B3LYP predicts that pyrochlore Y2Ti2O7 [Fd-3m] has a calculated least direct gap of 4.73 eV.

GGA-PBE predicts that AlB2-type yttrium disilicide has a lattice constant a of 4.103 Å and a lattice constant c of 3.955 Å. When it is measured, a = 3.83, c = 4.14 Å (diffraction).

GGA-PBE gives red bronze KMo3O9 a calculated least direct gap of 0.70 eV.

PBE0 predicts that dhcp lanthanum has a lattice constant a of 3.830 Å and a lattice constant c of 12.306 Å. When it is measured, a = 3.774, c = 12.17 Å (hexagonal).

G₀W₀@r2SCAN, plus r2SCAN's shift by spin-orbit coupling gives K3Nb2AsSe11 [Cc] (on the r2SCAN+rVV10 structure) a calculated least direct gap of 2.28 eV.

DD-r2SCANH with spin-orbit coupling predicts that scheelite-type SrMoO4 [I41/a] (on the r2SCAN structure) has a calculated band gap of 6.65 eV.

HSE gives 1T-zirconium disulfide [P-3m1] (r2SCAN+rVV10 optimized structure) a calculated band gap of 1.67 eV. In the lab, ZrS2 (P-3m1) shows a band gap of 1.82 eV.

rev-vdW-DF2 predicts that tetragonal sodium thioantimonate (remark: without LO-TO splitting) has a top optical phonon of 371 cm-1.

r²SCAN predicts that AsI3 (arsenic triiodide) [R-3] has a lattice constant c of 21.817 Å. Experiment gives it a = 7.19, c = 21.36 Å (trigonal, D0_5 type).

HSE predicts that ScCl3 (scandium chloride) [R-3] has a calculated least direct gap of 5.53 eV.

G₀W₀@r2SCAN, plus r2SCAN's shift by spin-orbit coupling gives Ta3N5 [Cmcm] (on the r2SCAN structure) a calculated band gap of 2.20 eV.

optB86b-vdW gives Mn7 O12 Si1 [I41/acd] an energy of formation of -1.95 eV/atom. In the lab, it shows a formation enthalpy of -4260 kJ/mol, or -2.2076 eV/atom (braunite, 298.15 K).